Computed values

HSE06@PBE gives a two-dimensional structure of ZrS2 (+4.8% in-plane uniaxial strain perpendicular to the shortest lattice vector, other dimensions fixed) a computed band gap E_g of 2.2 eV.

PBEsol predicts that MnP-type PdSi in Pnma has an atomic volume of 15 A^3/atom. In the lab, it shows a volume of 14.51 Å³/atom (diffraction).